Au2Cu3AgIn2 (C222, orthorhombic) was studied in HSE06 (remark: doubtful), where its average DOS within approximately ±0.2 eV of the Fermi level equals 0.267 states/eV per atom.
Within PET-MAD-S 1.6 (machine-learned potential), Zn5STe4 (R3m, rhombohedral) (+3.38% shear deformation between [11-20] and [0001]) is found to have a lowest zone-center optical phonon frequency (negative if imaginary) of 31.51 cm-1.
Within PBEsol, MgPt2Al (P4/mmm, tetragonal) is found to have an average DOS within approximately ±0.2 eV of the Fermi level of 0.275 states/eV per atom, a ⟨v_F⟩ of 7.266 10⁵ m/s, a shear modulus (VRH average) of 68.96 GPa, a Hill Young's modulus E_H of 180.7 GPa, a C11 of 254.1 GPa and a C12 of 92.26 GPa.
Within EAM (force field), hcp metallic silver (P6_3/mmc, hexagonal) (+1% (11-20) biaxial strain) is found to have a volume per atom of 17.3 A^3/atom. In the lab, unstrained Ag (P63/mmc) shows a volume of 17.81 Å³/atom (diffraction).
Within r2SCAN+D3(BJ), NbMoSe3Te (P3m1, trigonal) (-3% (0001) biaxial strain) is found to have a relative change in the (0001) interplanar spacing of 1.454 %.
CuZn2GaTe4 (I-42m) (-1.6% biaxial strain in the (100) plane) was studied in AM05, where its volume per atom equals 27.2 A^3/atom.
Within r2SCAN+D3(BJ), HRhS2 (Pmn2_1, orthorhombic) (-1% (010) biaxial strain) (remark: without LO-TO splitting) is found to have a maximum zone-center phonon frequency (no LO-TO splitting) of 2608 cm-1.
CrB4 (Pnnm) was studied in SCAN+rVV10, where its calculated energy band gap equals 0.00 eV.
hexagonal yttrium disilicide (+3.6% strain applied along the [1-100] axis) was studied in PBEsol (remark: without LO-TO splitting), where its maximum zone-center phonon frequency (no LO-TO splitting) equals 445 cm-1.
Within r2SCAN+rVV10, FrCs4HBr4 (I4/m, tetragonal) (+3% strain applied along the [100] axis) is found to have a strain energy per atom of 2.028 meV/atom and a longitudinal stress in uniaxial tension (+) or compression (−) of 0.477 GPa.
ZrWO4 (Pc, monoclinic) was studied in rSCAN (remark: doubtful: it includes the strain energy of another functional's geometry), where its enthalpy of mixing ΔH_mix from the P21/c end members ZrO2 and WO2 equals 70.25 meV/atom.
Within PBEsol, Ti2TaAl5 (Pmmm) is found to have a volume per atom of 15.7 A^3/atom.
V2Fe (P-3m1) was studied in PBEsol, where its lowest zone-center optical phonon frequency (negative if imaginary) equals 241.0 cm-1.
Within SOGGA11-X, GaAlS3 (Cc, monoclinic) is found to have a calculated energy band gap of 5.28 eV.
Within r2SCAN+rVV10, Ti6FeRuRh4 (I4/mmm, tetragonal) is found to have a volume per atom of 14.2 A^3/atom.
Within r2SCAN+rVV10, Pb3Ge2Se2Te3 (Imm2, orthorhombic) (in the Pb3Sn2Se2Te3 lattice) is found to have a calculated minimum vertical band gap of 0.602 eV.